Calculated properties

| crystal | space group | system | method | remark | result | observed |
|---|---|---|---|---|---|---|
| SrGeN2 | P2_1/c | - | HSE | - | a-axis length 5.978 angstrom; b-axis length 7.758 angstrom; cell parameter along the c axis 5.619 angstrom; density ρ 5.147 g/cc; average distance from each atom to its closest neighbor 2.015 angstrom; ∠(a, c) of the conventional cell 111.2 degrees | - |
| Pd7Cu3 | C2/m | neutral missing Pd atom (site 2 of 4), 30-atom host supercell | BEEF-vdW | - | near-Fermi-level density of states (DOS, window half-width ≈ 0.4 eV) 1.032 states/eV per atom | - |
| Co4In4Sn2BiSb | Pm | - | GGA-PBEsol | - | longitudinal sound speed in the polycrystalline material 4.062 km/s; speed of sound (shear waves, polycrystal) 2.033 km/s; elastic-constant Debye temperature T_D 252.4 K | - |
| ordered Hf1.5Zr1.5AlC | Cm | - | r²SCAN | - | near-Fermi-level density of states (DOS, window half-width ≈ 0.4 eV) 0.574 states/eV per atom; mixing enthalpy with respect to Cmcm Zr3AlC and Cmcm Hf3AlC 0.749 meV atom⁻¹ | - |
| Ca4Zn3In | I4/mmm | neutral Ca on the In site, 32 atoms per supercell, pure elements as reference | GGA-PBEsol | doubtful | ΔE_f 1.68 eV | - |
| NbMo4SSe9 | - | neutral missing Se atom (site 2 of 5) in a sheet, 30-atom host supercell | r²SCAN+SOC | - | near-Fermi-level density of states (DOS, window half-width ≈ 0.4 eV) 0.425 states/eV per atom | - |
| YRh7 | Fm-3m | Ru atom occupying a Rh lattice site (next to 12 Rh), site fraction 1/28 | DFT-LDA | doubtful: it includes the strain energy of another functional's geometry | energy of substitution 0.04 eV | - |
| monoclinic Cu2SiS3 | - | - | HSE | - | calculated energy band gap 2.61 eV | band gap = 2.56 eV (powder) |
| Pd2BiTe3 | P-3m1 | I atom occupying a Te lattice site, site fraction 1/18 | r²SCAN | - | a-axis length 8.188 angstrom; cell parameter along the c axis 5.342 angstrom; mean dopant-site bond length (CN = 3) 2.811 angstrom; relative change in volume per atom 0.895 % | - |
| (100) tetragonal Ba2CaReO6 surface | - | 5.9 Å thick layer | r²SCAN | - | average distance from each atom to its closest neighbor 2.098 angstrom; height difference between the highest and lowest nuclei in the film 4.950 angstrom; smallest interatomic separation 1.785 angstrom | - |
| ordered RuGe0.2Si0.8 | P4/mmm | - | PET-OMAD-S (machine-learned potential) | - | frequency of the lowest Γ-point optical mode (negative values denote imaginary frequencies) 61.17 1/cm | - |
| (100) Pt2NiCu3 surface | C2/m | 11.7 Å thick layer | GGA-PBEsol | - | specific surface energy 2.25 J m-2 | - |
| (100) LaRuSn3 surface | I4mm | 7.1 Å thick layer | HSE | - | calculated energy band gap 0.00 eV | bulk LaRuSn3 (Pr3Rh4Sn13 type, Pm-3n): band gap = 0 eV (a metal, no gap) |
| AlB2As2Sb | P3m1 | - | AFQMC | - | energy of cohesion 4.046 eV atom⁻¹ | - |
| Sr2TeBr2 | R-3m | neutral H interstitial defect, 35-atom host supercell | rVV10 | - | total spin moment m_s of the cell 1 Bohr magnetons; max. atomic spin moment m_s 0.302 Bohr magnetons | - |
| Hf2Sb | Fmmm | - | r²SCAN | - | density ρ 12.14 g/cc; average distance from each atom to its closest neighbor 2.895 angstrom; average distance between Sb and its 9 nearest neighbours 2.963 angstrom | - |
| (11-20) BaPdAs surface | P-6m2 | 6.5 Å thick layer | r²SCAN+SOC | - | near-Fermi-level density of states (DOS, window half-width ≈ 0.2 eV) 1.004 states/eV per atom | - |
| Hf6Zn5CoN2 | Ima2 | middle dopant pair | HSE | doubtful: it includes the strain energy of another functional's geometry | pair interaction energy (negative = attractive) -0.131 eV | - |
| Cs2InBr5 | P4/mmm | - | vdW-DF3-opt2 | - | c44 4.98 GPa; Hill-averaged Poisson ratio 0.301; longitudinal sound speed in the polycrystalline material 2.285 km/s; speed of sound (shear waves, polycrystal) 1.220 km/s; elastic-constant Debye temperature T_D 119.0 K | - |
| HfMn4Al | F-43m | Zn atom occupying a Mn lattice site, site fraction 1/16 | GGA-PBEsol | doubtful: the cells may be in different spin or electronic states, so their differences needn't come from the stated change | energy of substitution 0.45 eV | - |
| SnPt3Se8 | P-3m1 | neutral missing Pt atom (site 2 of 2), 36-atom host supercell | r²SCAN+D3(BJ)-ATM+SOC | - | near-Fermi-level density of states (DOS, window half-width ≈ 0.4 eV) 0.300 states/eV per atom | - |
| ordered Mg0.5Cd0.5Zr3 | Cmmm | - | r²SCAN | - | average distance between Cd and its 12 nearest neighbours 3.159 angstrom | - |
| AgAl5 | P4/mmm | neutral missing Al atom (site 3 of 3), 24-atom host supercell | DFT-LDA | - | near-Fermi-level density of states (DOS, window half-width ≈ 0.4 eV) 0.394 states/eV per atom | - |
| Ir2RhCo4Ni | P4/mmm | neutral missing Ir atom (next to 8 Co and 4 Ni), 32 atoms per supercell, pure elements as reference | r²SCAN | - | ΔE_f 1.84 eV | - |
| RbCaBrI2 | P21/m | - | DFT-LDA | doubtful: it includes the strain energy of another functional's geometry | formation enthalpy -1.96 eV atom⁻¹ | - |
| MgLa2Co2 | Immm | - | rMS-RPBEl | - | near-Fermi-level density of states (DOS, window half-width ≈ 0.2 eV) 0.657 states/eV per atom | - |
| Fe2Al | P-3m1 | - | r²SCAN | - | frequency of the lowest Γ-point optical mode (negative values denote imaginary frequencies) 173.1 1/cm | - |
| lanthanum triiodide | Cmcm | - | HSE06+D3(BJ) | doubtful: it includes the strain energy of another functional's geometry | formation enthalpy -2.12 eV atom⁻¹ | formation enthalpy = -668.9 kJ/mol (298 K) |
| ordered Cs1.5K0.5AgSb | Pm | neutral K on the Cs site (site 3 of 3), 32-atom host supercell | TASK | - | calculated maximum gap around the Fermi energy 2.110 eV; calculated HOMO-LUMO energy gap ΔE_HL 2.110 eV | - |
| In2SSe2 | C2/m | - | DFT-LDA | doubtful: it includes the strain energy of another functional's geometry | formation enthalpy -0.49 eV atom⁻¹ | - |
| delafossite YCuO2 | R-3m | W atom occupying a Cu lattice site, site fraction 1/13 | HSE | - | calculated HOMO-LUMO energy gap ΔE_HL 1.406 eV; total spin moment m_s of the cell 1 Bohr magnetons; max. atomic spin moment m_s 0.631 Bohr magnetons | - |
| Rb2PdH2 | I4/mmm | (001) surface, 12.7 Å film | HSE | - | electron affinity χ 0.59 eV | - |